Calculated properties

- AgCuCl2 (space group P3m1): GFN1-xTB (tight binding) elastic constant C33 81.34 GPa, elastic constant C44 6.41 GPa
- GeBi4Te7 (space group P-3m1, #164), uniaxial strain ε = -0.5% along [0001]: rev-vdW-DF2 lattice parameter along the a axis 4.391 Å, unit-cell edge length c 23.93 Å, volumetric mass density 7.487 g/cc, mean NN distance 3.076 Å, shortest bond length from Ge to its first coordination sphere 3.019 Å, largest Ge–ligand distance in the first coordination shell 3.019 Å; vs measured: unstrained GeBi4Te7 (GeSb4Te7 type, trigonal, P-3m1): a = 4.36 Å; unstrained GeBi4Te7 (hexagonal, P-3m1): density = 7.61 g/cm³
- B2NP (space group R-3m, #166): rev-vdW-DF2 V/N 7.9 A^3/atom
- Cr2YRbO6 (space group P4/mmm, #123), uniaxial strain ε = -1.2% along [100]: DFT (PBE) V/N 11.2 A^3/atom
- InGaSb2 (space group Ima2): DFT (PBE) relative energy vs. P-4m2 ordering 2.827 meV atom⁻¹
- W2Ta5C7 (space group R-3m, #166), 10 GPa: r2SCAN+D3(BJ)-ATM V/N 10.6 A^3/atom
- Sc2O3 (space group R-3c, #167): HSE06 hybrid DFT theoretical band gap 6.03 eV; vs measured: Sc2O3 (Ia-3): band gap = 5.9 eV (single crystal)
- GeSi3 (space group P3m1, #156): DFT (PBE) min. optical phonon freq. at Γ (imag. as negative) 87.67 cm⁻¹
- GaIn3Se3S (space group P3m1, #156): GLLB-SC electron effective mass m* 0.12 m0
- YBaAs (space group I4/mmm, #139), (110)-plane biaxial strain: -1%: DFT (PBE) theoretical band gap 0.00 eV
- NbMoS4 (space group P-6m2): DFT-LDA V/N 17.5 A^3/atom
- As4S3Te3 (space group C2/m), on the lattice of Sb4S3Te3: PBE+D3(BJ) mean NN distance 2.644 Å
- Mo2VTaO11 (space group R3m, #160), in the unit cell of TaNbMo2O11: r2SCAN+rVV10 theoretical smallest direct gap 1.494 eV
- Se (space group P3121, #152), (0001)-plane biaxial strain: -2%: HSE06 hybrid DFT theoretical smallest direct gap 0.912 eV; vs measured: unstrained Se (P3221): smallest direct gap = 1.95 eV (at an unstated temperature)
- MoTaSe4 (space group P-3m1, #164), (0001)-plane biaxial strain: +1.5%: DFT-LDA (remark: doubtful) mean density of states in a window of roughly ±0.4 eV centred on E_F 0.356 states/eV per atom
- zinc blende SiGe: r2SCAN+rVV10 (remark: doubtful: it includes the strain energy of another functional's geometry) energy per atom referenced to the Cm structure 9.33 meV atom⁻¹
- Co3GeSi2 (space group Cmmm), -2% biaxial strain in the (010) plane: DFT (PBEsol) magnetization M 0.18 μ_B/atom
- GaInPAs (space group P3m1, #156), (0001)-plane biaxial strain: -1.6%: HSE03 theoretical smallest direct gap 0.554 eV
- HfZrO4 (space group P21, #4), in the unit cell of ZrTiO4: DFT (PBE) electron effective mass m* 1.38 m0
- AlGa3N2P2 (space group P3m1, #156): DFT (PBEsol) formation energy per atom -0.45 eV atom⁻¹
- ZrFe2BaO6 (space group R3, #146): SCAN (remark: doubtful: it includes the strain energy of another functional's geometry) formation energy per atom -2.59 eV atom⁻¹
- Hg4SeTe3 (space group P3m1), on the lattice of Cd4SeTe3: DFT (PBEsol) mean NN distance 2.747 Å, average distance from the Hg site to its 4 nearest neighbors 2.770 Å
- CoCrMn2 (space group Pmm2, #25): PET-OMat-S (machine-learned potential) bulk elastic modulus 228 GPa
- MoTaSe2Te2 (space group P-6m2, #187): rev-vdW-DF2 volumetric mass density 8.101 g/cc, mean NN distance 2.669 Å, lattice parameter along the a axis 3.484 Å, unit-cell edge length c 13.45 Å, average distance from the Ta site to its 6 nearest neighbors 2.615 Å
- Hf2SrBaO6 (space group P4/mmm, #123): DFT (PBE) formation energy per atom -3.47 eV atom⁻¹
- hexagonal Laves phase Fe2Sc, ferromagnetic order: r2SCAN meta-GGA mean density of states in a window of roughly ±0.4 eV centred on E_F 0.610 states/eV per atom, spin polarization P close to the Fermi level -20.19 %, maximum local spin moment 2.288 μ_B
- LiCo2O4 (space group Imma): DFT (PBEsol) (remark: not the ground state) mean density of states in a window of roughly ±0.4 eV centred on E_F 0.673 states/eV per atom, spin polarization P close to the Fermi level 7.44 %
- GaEuO3 (space group C2/m, #12): DFT (PBEsol) V/N 13.7 A^3/atom
- PbGeTi2O6 (space group I4mm), -2% biaxial strain in the (001) plane: DFT (PBE) ε_⊥ (normal to the (001) plane) 3.283 %
- SnSc2CdO6 (space group P-3m1, #164): MACE-MPA-0+D3(BJ) (machine-learned potential) V/N 13.2 A^3/atom
- MoSTe, sheet, on the lattice of HfSTe: DFT-LDA (remark: doubtful) vacuum work function 5.34 eV
- rock salt AlSb: r2SCAN meta-GGA formation energy per atom 0.04 eV atom⁻¹; vs measured: AlSb (sphalerite, F-43m): formation enthalpy = -12.44 kcal/mol (298 K, extrapolated from 800 K with constant ΔCp, solid-electrolyte emf)